First-principles data

r2SCAN gives CaH4Mg3N4 in P2, monoclinic a volume of 10.5 Å³/atom. SevenNet-0 (machine-learned potential) predicts that AlC2W2Zr3 in P3m1, trigonal has a volume of 16.4 Å³/atom. MS2 predicts that NbO in Pm-3m, cubic (+1% [111] uniaxial strain) has a volume of 12.5 Å³/atom. In the lab, unstrained NbO (Pm-3m) shows a volume of 12.44 Å³/atom (diffraction). PBEsol predicts that InAl2PAs2 in Imm2 (at 2 GPa) has a volume of 23.0 Å³/atom. PBEsol+D3(BJ) gives RbZnInBr6 in P312 a volume of 32.1 Å³/atom. r²SCAN+D3(BJ)+SOC gives La2IrAg in P4/mmm a volume of 24.4 Å³/atom. r²SCAN+SOC predicts that Al2AsIn4N5 in P3m1, trigonal has a volume of 15.7 Å³/atom. PBEsol predicts that AgGaS2 in R3m, rhombohedral has a volume of 18.6 Å³/atom. Experiment gives AgGaS2 (I-42d) a volume of 21.30 Å³/atom (diffraction). r²SCAN+D3(BJ) gives As3O2S4Sb in Cm, monoclinic a volume of 19.9 Å³/atom. PET-OMat-S (machine-learned potential) predicts that ordered Mg0.75Hg0.25S in Cmmm, orthorhombic has a volume of 19.0 Å³/atom. AM05 predicts that Bi2NaO6Ta in R3, rhombohedral (-1.5% equibiaxial strain in (10-10)) has a volume of 14.2 Å³/atom. PBEsol gives SrNb2O6 in P-31m a volume of 14.2 Å³/atom. Experiment gives SrNb2O6 (P21/c) a volume of 13.18 Å³/atom (diffraction). HISS gives Li4CuNBr2 in Immm a volume of 17.1 Å³/atom. MACE-MPA-0 (machine-learned potential) predicts that Hf2Pb in Cmcm, orthorhombic has a volume of 22.6 Å³/atom. PBEsol predicts that Fe3Ir4Ga in P4/mmm has a volume of 13.3 Å³/atom. TM predicts that CdPtSn2O6 in Cmmm (+0.75% uniaxial strain along [001]) has a volume of 12.8 Å³/atom. r2SCAN gives Ta4Rh in I4/m a volume of 17.1 Å³/atom. PET-MAD-S 1.6 (machine-learned potential) gives P2SnZn in P-4m2, tetragonal (+0.8% equibiaxial strain in (001)) a volume of 22.9 Å³/atom. r2SCAN predicts that BaBr2O2PbZn in Cm, monoclinic has a volume of 23.4 Å³/atom. PBEsol predicts that PtTi in Cmcm, orthorhombic has a volume of 15.5 Å³/atom. Experimentally, PtTi (Pm-3m) has a volume of 16.26 Å³/atom (diffraction). MS-B86bl predicts that IrNiW2 in Pmm2, orthorhombic has a volume of 14.0 Å³/atom. SevenNet-0 (machine-learned potential) gives ordered Ga0.75Al0.25As0.25Sb0.75 in Pmm2, orthorhombic (-2.4% equibiaxial strain in (100)) a volume of 27.6 Å³/atom. MACE-MPA-0 (machine-learned potential) gives La6LuO2Sc in Fm-3m, cubic a volume of 27.2 Å³/atom. PBEsol gives ordered Cd0.2Zn0.8S0.8Se0.2 in R3m, rhombohedral a volume of 20.8 Å³/atom. HISS gives PdPt3Sc4Zn2 in Cm, monoclinic a volume of 18.1 Å³/atom. AM05 gives CaCd2Te4Zn in R3m, rhombohedral a volume of 35.0 Å³/atom. HSE06 predicts that Au2Ba2Sn in Immm, orthorhombic (+3% equibiaxial strain in (100)) has a volume of 31.4 Å³/atom. PET-OMat-S (machine-learned potential) gives Al4AsSb3 in P3m1 (+1.5% uniaxial strain along [0001]) a volume of 28.8 Å³/atom. PET-OMat-S (machine-learned potential) predicts that Al3AsSb2 in Imm2, orthorhombic (at 1.5 GPa) has a volume of 27.1 Å³/atom. r2SCAN predicts that ordered Mg0.25Hg0.75Se0.25Te0.75 in Amm2, orthorhombic has a volume of 33.5 Å³/atom. HSE06 predicts that MnPbPd2 in Fm-3m, cubic has a volume of 17.5 Å³/atom. HISS+SOC gives Cd2Hg2SSe2Te in C2 a volume of 29.0 Å³/atom.